HSE06@PBE predicts that SiO2 [P6222] (-1% biaxial strain in the (0001) plane) has a computed E$_g$ of 7.46 eV. In experiments on unstrained SiO2 (amorphous, fused silica), the band gap is 9.0 eV (298 K).
DFT-LDA gives InGaAsP [Pmm2] a computed E$_g$ of 0.22 eV.
PBE0 gives ZnTe (+0.8% uniaxial strain along [001]) a computed E$_g$ of 2.47 eV. Measurements on unstrained ZnTe (F-43m) find a band gap of 2.26 eV (298 K).
hybrid DFT (HSE06) gives Ba$_2$TiSnO$_6$ [Amm2] (+2.4% uniaxial strain along [100]) a computed E$_g$ of 3.60 eV.
DFT (PBEsol) predicts that ordered Sn$_{0.5}$Si$_{0.5}$O$_2$ [P2$_1$] has a computed E$_g$ of 2.43 eV.
HSEsol gives Al$_2$Ga$_4$P$_3$As$_3$ [P1] (-3% uniaxial strain along [010], other dimensions held) a computed E$_g$ of 1.68 eV.
DFT (r2SCAN) gives ordered Ge$_{0.25}$Sn$_{0.75}$O$_2$ [P2/m] a computed E$_g$ of 1.71 eV.
DFT (PBE) predicts that YScGa$_2$O$_6$ [P2$_1$/c] (on the lattice of YScAl2O6) has a computed E$_g$ of 2.56 eV.
HSEsol predicts that Cu$_2$CdSnO$_4$ [C2/m] (+0.75% biaxial strain in the (001) plane) has a computed E$_g$ of 1.36 eV.
HSE06@PBE gives double perovskite LiLa$_2$RuO$_6$ (+1.5% biaxial strain in the (100) plane) (remark: not the ground state) a computed E$_g$ of 2.25 eV.
hybrid DFT (HSE06) predicts that YAl3Ga2N6 [P3m1] (-2.4% biaxial strain in the (0001) plane) has a computed E$_g$ of 1.24 eV.
hybrid DFT (HSE06) gives BaSrTi$_2$O$_6$ [Amm2] a computed E$_g$ of 3.62 eV. As measured, Ba0.5Sr0.5TiO3 (alloy, Pm-3m) has an optical gap of 3.05 eV (film, spin-coated at 5500 rpm on Si(100), annealed 850 C, reflectance Tauc plot).
GFN1-xTB (tight binding) predicts that HfZr3S8 [I-42m] (at 1 GPa) has a computed E$_g$ of 0.66 eV.
DFT (r2SCAN) predicts that a sheet of Ga4SeS3 (-1.6% uniaxial strain in its plane, at right angles to a shortest lattice vector) has a computed E$_g$ of 2.77 eV.
DFT-LDA gives ordered Ga$_{0.125}$Al$_{0.875}$P [R3m] (+1% biaxial strain in the (11-20) plane) a computed E$_g$ of 1.34 eV.
BLYP gives NiMn$_2$SnO$_6$ [R3] (remark: not the ground state) a computed E$_g$ of 0.00 eV.
PBE0@PBE gives LaTa3O9 [C2/m] (+2% uniaxial strain along [010]) a computed E$_g$ of 4.79 eV. Measurements on unstrained LaTa3O9 (perovskite) find a band gap of 3.87 eV.
HSE06@PBE predicts that NaTlCl3 [Fm-3m] has a computed E$_g$ of 1.46 eV.
rev-vdW-DF2 gives Ga$_3$As$_2$Sb [P2/m] a computed E$_g$ of 0.00 eV.
revTPSS gives ordered Na$_{0.5}$Li$_{0.5}$S [P6$_3$/mmc] (+3% biaxial strain in the (0001) plane, other dimensions held) a computed E$_g$ of 1.27 eV.
HSE03 predicts that Co$_3$Cu$_3$Cd$_2$N$_2$ [P$\bar{4}$m2] (+2.4% biaxial strain in the (001) plane, other dimensions held) has a computed E$_g$ of 0.00 eV.
GW (G₀W₀@PBE) gives rutile-type ZrO$_2$ (-2.25% biaxial strain in the (001) plane) a computed E$_g$ of 5.20 eV. In the lab, ZrO2 (phase not stated) shows a band gap of 5.8 eV (gate oxide).
HSEsol gives MoSSe [P$\bar{6}$m2] a computed E$_g$ of 1.16 eV. Measurements on MoSSe (Janus 1H monolayer, P3m1) find an optical gap of 1.75 eV (monolayer, 77 K, photoluminescence).
HSE06@PBE predicts that Mg$_2$Zn$_2$SSe$_3$ [Pm] has a computed E$_g$ of 2.81 eV.
DFT-LDA predicts that MgZn3S4 [P-43m] has a computed E$_g$ of 2.01 eV. Measurements on Zn0.75Mg0.25S (alloy, P63mc) find a band gap of 3.95 eV (film, 300 K, optical transmission).
HSE03 predicts that cubic Ag2O [Pn-3m] (+0.8% uniaxial strain along [110]) has a computed E$_g$ of 0.87 eV. When unstrained Ag2O (Pn-3m) is measured, the band gap is 1.2 eV.
DFT (PBE) gives GeTiO$_4$ [Cmmm] a computed E$_g$ of 1.20 eV.
HSE06@PBE gives Tl$_2$ZnCl$_4$ [P2$_1$] a computed E$_g$ of 4.90 eV.
MS2 gives VNbC$_2$ [R$\bar{3}$m] a computed E$_g$ of 0.00 eV.
DFT-LDA gives BaBiO$_2$Cl [Cmcm] (+2% biaxial strain in the (001) plane, other dimensions held) a computed E$_g$ of 3.24 eV. Experimentally, unstrained BaBiO2Cl (Cmcm) has a band gap of 3.71 eV (powder, UV-vis diffuse reflectance).
GW (G₀W₀@PBE) gives rock-salt BaS a computed E$_g$ of 3.50 eV. Measurements on it find a band gap of 3.8 eV (rock salt, indirect).
WC predicts that a freestanding sheet of PtSSe has a computed E$_g$ of 1.54 eV.